Calculated properties

CaBi₂ in Cmcm, no. 63, (001) face, 11.3 Å film | DFT-r2SCAN | average DOS within approximately ±0.2 eV of the Fermi level 0.639 states/eV per atom
Hf₂Zr₃TiN₆ in P3m1, no. 156, oxygen dopant on a nitrogen site (ON) (site 6 of 6), 5.56% O | DFT-PBEsol | lattice parameter along the a axis 3.168 Å | c 15.55 Å | average bond length at the dopant site (6 nearest neighbors) 2.324 Å | atomic volume change ΔΩ/Ω0 0.062 %
c-BP, (110) face, 8.0 Å film | DFT-PBEsol | ionisation energy 5.69 eV
2H-Ag, (0001) face, 7.3 Å film | PBE+SOC | vacuum work function 4.52 eV [experiment: Ag (Fm-3m): work function 4.52 eV]
CdZn₂S₃ in I4̄m2, no. 119, (100) face, 5.9 Å film | DFT-PBE | ionisation energy 5.87 eV
HfZrSi₂ in Pmn2₁, no. 31 | DFT-PBE | average DOS within approximately ±0.2 eV of the Fermi level 0.245 states/eV per atom
tolbachite (CuCl₂), two-dimensional crystal, 2 layers | DFT-PBE | net magnetization 0.33 μB/atom
Cu₃TaSe₃S in R3m, no. 160 | DFT-PBE | maximum phonon frequency at Γ (simulation cell) 392.8 cm^-1 | energy of mixing ΔE_mix (reference states: Cu₃TaS₄ and Cu₃TaSe₄, both in space group P4̄3m) -2.251 meV per atom
InGa3O6 in R3 | DFT-PBE | modulus of rigidity (Hill average) 74.50 GPa | Young's modulus (Voigt–Reuss–Hill average) 196.3 GPa | elastic stiffness constant C11 318.6 GPa | elastic stiffness constant C12 152.5 GPa | elastic stiffness constant C13 103.5 GPa | elastic stiffness constant C33 272.5 GPa
PdNi₂ in P3̄m1, no. 164, (101̄0) face, 4.6 Å film | DFT-r2SCAN | average DOS within approximately ±0.2 eV of the Fermi level 0.954 states/eV per atom | spin polarisation of the electronic states near the Fermi level -70.70 % | largest single-site spin moment (m_max) 1.006 μB
CoNiGeSi in Pmc21, (010) surface, 17.3 Å film | DFT-r2SCAN | average DOS within approximately ±0.2 eV of the Fermi level 0.319 states/eV per atom
AgAl3 in C2/m, (001) surface, 4.8 Å film | DFT-PBEsol | average nearest-neighbor distance 2.618 Å | film thickness t from the outermost nuclear positions 2.565 Å | separation of the closest pair of atoms 2.581 Å
LiP₅ in Pna2₁, no. 33, (100) face, 5.3 Å film | DFT-PBEsol (remark: doubtful: it includes the strain energy of another functional's geometry) | specific surface energy 0.71 J/m2
TiCrN₂ in P4/mmm, no. 123, (110) face, 4.2 Å film | DFT-r2SCAN | average DOS within approximately ±0.2 eV of the Fermi level 0.372 states/eV per atom | spin polarisation of the electronic states near the Fermi level 16.64 % | largest single-site spin moment (m_max) 2.995 μB
HfTi2N3 in P-3m1 | DFT-r2SCAN | lattice parameter along the a axis 3.083 Å | c 7.466 Å
Ir, substitutional copper atom (CuIr), 1 in 27 | PET-OMat-S (machine-learned potential) | substitution energy 0.61 eV
TiAl in P6̄m2, no. 187, (112̄0) face, 4.3 Å film | DFT-PBEsol | specific surface energy 1.71 J/m2
HfTiC₂ in R3̄m, no. 166, (101̄0) face, 3.7 Å film | DFT-PBE | specific surface energy 2.82 J/m2
GaAl₅N₆ in Cm, no. 8, oxygen dopant on a nitrogen site (ON) (site 2 of 6), 1 in 18 | DFT (LDA) (remark: doubtful: it includes the strain energy of another functional's geometry) | substitution energy 0.43 eV
trigonal Te, (101̄1) face, 14.8 Å film | DFT-HSE06 | vacuum work function 5.37 eV [experiment: Te (P3121): work function 4.7 eV (contact potential)]
C in R-3m, sheet, 5 layers | DFT-PBE | vacuum work function 4.34 eV [experiment: C (graphene monolayer, P63/mmc): work function 4.41 eV (monolayer, UPS)]
YGaAl₂N₄ in P3m1, no. 156, neutral oxygen interstitial (Oᵢ), 32-atom cell, from the pure elements | MACE-MPA-0+D3(BJ) (machine-learned potential) | formation enthalpy -0.94 eV
GeSb₂Te₄, lead dopant on an antimony site (PbSb) (site 2 of 2) in a sheet, 12.5% Pb | DFT-r2SCAN (remark: doubtful) | M_tot per cell 0.332 μB | largest single-site spin moment (m_max) 0.032 μB
GaAlNP in P3m1, no. 156 | DFT-PBE (remark: doubtful) | elastic stiffness constant C44 50.36 GPa | νH 0.278 | empirically predicted hardness HV 7.950 GPa | polycrystalline longitudinal elastic wave velocity vl 6.812 km/s | transverse elastic wave velocity in the polycrystal 3.776 km/s | θD^el 497.7 K
orthorhombic NiGe in Pnma | DFT-r2SCAN (remark: doubtful: it includes the strain energy of another functional's geometry) | enthalpy of formation -0.27 eV atom⁻¹
HfSiC2 in R3m | DFT-PBEsol (remark: doubtful) | enthalpy of formation 0.01 eV atom⁻¹
RbGeCl₃ in P2₁/m, no. 11 | HSE06@PBE | calculated minimum direct energy gap 4.533 eV [experiment: optical gap 3.9 eV (powder, UV-visible absorption edge)]
MgZn₂O₃ in P2₁, no. 4, neutral oxygen self-interstitial (Oᵢ), 24-atom cell, from the pure elements | MACE-MPA-0+D3(BJ) (machine-learned potential) | formation enthalpy 1.43 eV
In₂Al₃P₃As₂ in R3m, no. 160 | DFT-PBEsol | me* 0.35 m0
In₂PO₅ in P1̄, no. 2, arsenic dopant on an oxygen site (AsO) (site 1 of 5), 1 in 20 | DFT-PBEsol | calculated largest gap near EF 0.903 eV | calculated energy separation between the highest filled and lowest empty states 0.087 eV
tetragonal SrHfO₃ | DFT-PBE | enthalpy of formation -3.40 eV atom⁻¹ [experiment: SrHfO3 (monoclinic): formation enthalpy -1783.6 kJ/mol, or -3.6972 eV/atom (298 K)]
BeBr₂ in Ibam, no. 72, neutral bromine vacancy defect (VBr), 30-atom cell, Be-rich | DFT-r2SCAN (remark: doubtful: it includes the strain energy of another functional's geometry) | formation enthalpy 1.88 eV